How well do first-principles methods describe CuSiF6·4H2O (P21/c)?

Volume. Experiment gives 8.87 Å³/atom (296 K, diffraction). Calculations give 8.38 Å³/atom with r2SCAN+U+rVV10 and 8.39 Å³/atom with r2SCAN+rVV10.

Density. Experiment gives 2.56 g/cm³ (monoclinic, 298 K) and 2.535 g/cm³ (monoclinic). Calculations give 2.69 g/cm³ with r2SCAN+rVV10 and 2.75 g/cm³ with r2SCAN+U+rVV10.